Computed values

When the (100) surface plane of FeNi₄Pd (C2/m, monoclinic) (11.3 Å film) is calculated with HSE06 (remark: doubtful: it includes the strain energy of another functional's geometry), the surface energy σ is 1.82 J m-2. When Fe substituting for Zn (site 2 of 2) in CaZn2O3 (P3m1) (1 in 8) is calculated with r²SCAN, the cell parameter a is 3.381 Å, the c is 8.313 Å, the average distance from the dopant site to its 4 nearest neighbors is 1.994 Å and the relative change in volume per atom is 0.564 %. When CaPtSb (Pnma, orthorhombic) is calculated with r²SCAN, the cell parameter a is 7.380 Å, the b-axis length is 4.589 Å and the c is 7.915 Å. When a (11-20)-oriented film of AlBaCu₂ (about 13 Å thick (on the ordered crystal's own axes), with Ca for the outermost Ba) is calculated with r²SCAN (remark: doubtful), the electronic density of states near the Fermi level (within about 0.2 eV) is 0.674 states/eV per atom. We ran r²SCAN on ordered NaIn₀.₅Ga₀.₅S₂ (I-4, tetragonal) and found that its C44 is 20.58 GPa, its maximum phonon frequency at Γ (simulation cell) is 364.4 cm-1, its isotropic Poisson ratio (VRH) is 0.349, its isotropic aggregate VP is 4.053 km/s, its shear sound speed (polycrystalline) is 1.951 km/s and its Debye temperature derived from elastic moduli is 224.4 K. As measured, Bi1.5In0.5Se3 (alloy, R-3m) has a band gap of 0.6 eV (film, optical). We ran LDA on a S-for-Se substitution (S_Se) (site 2 of 6) in Bi₃InSe₆ (P2₁/m, monoclinic) (1 in 24) and found that its calculated maximum bandgap in the neighbourhood of the Fermi energy is 0.326 eV and its calculated occupied-unoccupied gap is 0.326 eV. We ran LDA on a neutral Cr vacancy in Mo5Cr4 (I4/mmm) (27-atom cell, Cr-rich) (remark: doubtful: it includes the strain energy of another functional's geometry) and found that its E_form is 2.92 eV. When the (10-10) surface plane of AgIn (P6/mmm, hexagonal) (13.1 Å film) is calculated with r2SCAN+SOC, the work function Φ is 4.11 eV.